DFT results

With HSE06 hybrid DFT, we obtain for MgZn3SeTe3 (P3m1) a m_e* of 0.16 m0. With HSE06 hybrid DFT, we obtain for V4Fe2NiPtSn4 (I-4) a second-order elastic constant C33 of 276.3 GPa, a second-order elastic constant C44 of 33.57 GPa, a ν (Hill average) of 0.390, an isotropic aggregate V_P of 5.037 km s⁻¹, an aggregate shear-wave velocity V_S of 2.141 km s⁻¹ and a Debye temperature from elastic constants of 282.8 K. With DFT (PBEsol), we obtain for a 2D form of TiSSe (+1% in-plane uniaxial strain perpendicular to the shortest lattice vector) (remark: without LO-TO splitting) a top zone-centre optical mode of 368 1/cm. Calculations on Co8Mn4VTa3 (Pm-3m) (biaxial ε_∥ = +0.5%, (111) plane) with DFT (PBEsol) yield a magnetization M of 1.4 μB per atom. Calculations on Zn2AgHf (Fm-3m) with DFT (PBEsol) yield a compression modulus of 123 GPa. Calculations on ordered ScSb2O4Br0.5Cl0.5 (I4/mmm) with AM05 yield a m_e* of 0.23 m0. With DFT-LDA, we obtain for YAlO2S (P4mm) (-2.4% biaxial strain in the (001) plane) a strain energy per atom of 17.89 meV atom⁻¹ and a mean in-plane stress σ_∥ (positive = tensile) of -8.757 GPa. With PBEsol+SOC, we obtain for Pt2MnSc (P4/mmm) (biaxial ε_∥ = -2.4%, (001) plane) a magnetization M of 1.0 μB per atom. With DFT (PBEsol), we obtain for Ta2TiGe6 (C222) a density of states N(E) averaged over approximately E_F ± 0.2 eV of 0.274 states/eV per atom. Calculations on AcCd2BiO6 (R3) with HSE06 hybrid DFT yield a computed bandgap of 2.3 eV. With r2SCAN meta-GGA, we obtain for NiTa2 (I4/mmm) (at the lattice parameters of Ta2Pt) an average nearest-neighbor distance of 2.803 Å and a mean Ni-site bond distance (CN = 12) of 2.810 Å. With PET-OMat-S (machine-learned potential), we obtain for TaCu (P21/m) (remark: without LO-TO splitting) a top zone-centre optical mode of 239 1/cm. Calculations on SrGeF (R-3m) with HSEsol yield a volume of 20 Å³ per atom. With PET-OMat-S (machine-learned potential), we obtain for Cu3CeB2 (P6/mmm) a compression modulus of 143 GPa. With HSE06@PBE, we obtain for chalcopyrite silver selenogallate a computed bandgap of 1.3 eV. In experiments on it, the band gap is 1.85 eV (chalcopyrite). With PET-MAD-S 1.6 (machine-learned potential), we obtain for zincblende mercury(II) selenide (F-43m) a shear modulus (VRH average) of 12.62 GPa, a Young's modulus (Voigt–Reuss–Hill average) of 34.69 GPa, a second-order elastic constant C11 of 54.32 GPa, a second-order elastic constant C12 of 41.78 GPa, a second-order elastic constant C44 of 20.10 GPa and a ν (Hill average) of 0.374. Experimentally, it has a shear modulus of 14.8 GPa (isotropic average of measured elastic constants), a C11 of 69 GPa (0 K, 10 MHz ultrasonic pulse-echo), a C12 of 44 GPa (cubic), a C44 of 22 GPa (cubic) and a Poisson's ratio of 0.361 (isotropic average of measured elastic constants).